{"formula": "lonsdaleite elemental silicon", "case": "+3% biaxial strain in the (0001) plane", "xc": "HSE06", "theoretical band gap [eV]": 0.95, "experimental value": "unstrained Si (4-layer polytype, P63/mmc): band gap = 1.2 eV (optical transmission)"}
{"formula": "ordered Cd0.5Hg0.5Se", "sg": "P3m1, #156", "case": "-1% biaxial strain in the (0001) plane", "xc": "RPBE", "theoretical band gap [eV]": 0.00}